Computed values

crystal & symmetry & system & theory & remark & result & experimental value \\
\hline
SnSi2C3 & P3m1 & - & DFT (LDA) & doubtful: it includes the strain energy of another functional's geometry & heat of formation 0.53 eV per atom & - \\
In4TeSe2S & P3m1, No. 156 & - & PET-OMat-S+D3(BJ) (machine-learned potential) & without LO-TO splitting & highest optical phonon frequency at Γ 246 1/cm & - \\
SiO2 & P6422, No. 181 & under uniaxial strain of -1.5% in the [1-100] direction & BKS (force field) & - & strain-induced change in total energy 1.292 meV atom⁻¹; tension-positive uniaxial stress -1.962 GPa & - \\
Ba3In2O3S3 & Imm2, No. 44 & - & PBE+D3 & - & theoretical E_g (direct) 0.910 eV & - \\
InGaPAs & R3m & +2.4% biaxial strain in the (0001) plane & DFT (LDA) & - & length of lattice vector a 4.131 Å; c lattice constant 19.71 Å; ρ_calc 4.967 g cm⁻³; mean distance to the closest neighbouring atom 2.463 Å; minimum distance from In to its nearest neighbors 2.529 Å; maximum first-shell bond length around indium 2.569 Å & - \\
ZnSnN2 & P3m1, No. 156 & - & DFT-PBEsol & - & volume 13.4 Å³/atom & - \\
B11 TiAg & P4/nmm & +0.75% uniaxial strain along [100] & DFT-PBE & - & DOS near E_F (about ±0.2 eV) 0.435 states/eV per atom; ⟨v_F⟩ 4.190 10⁵ m/s & - \\
YLaAl2O6 & P-3m1, No. 164 & - & mBJ & - & hole effective mass (harmonic mean over directions) 2.391 m_0 & - \\
BiVTe4 & P-6m2, No. 187 & - & PBE+D3(BJ) & - & length of lattice vector a 3.611 Å; c lattice constant 14.26 Å; ρ_calc 7.942 g cm⁻³; mean distance to the closest neighbouring atom 2.924 Å & - \\
NiCu2Zn & P4/mmm & at 12 GPa & DFT-PBE & - & length of lattice vector a 3.522 Å; c lattice constant 3.622 Å; ρ_calc 9.283 g cm⁻³; mean distance to the closest neighbouring atom 2.490 Å; minimum distance from Ni to its nearest neighbors 2.490 Å; maximum first-shell bond length around nickel 2.526 Å & NiCu2Zn (P4/mmm) at ambient pressure: a = 3.635, c = 3.635 Å (diffraction) \\
Al2O3 & R-3, No. 148 & under uniaxial strain of -1% in the [0001] direction & PBE+D3(BJ) & - & theoretical E_g (direct) 5.881 eV & unstrained Al2O3 (α, R-3c): band gap 8.8 eV (300 K) \\
NbS2 & - & 2D sheet & GFN1-xTB (tight binding) & without LO-TO splitting & highest optical phonon frequency at Γ 348 1/cm & - \\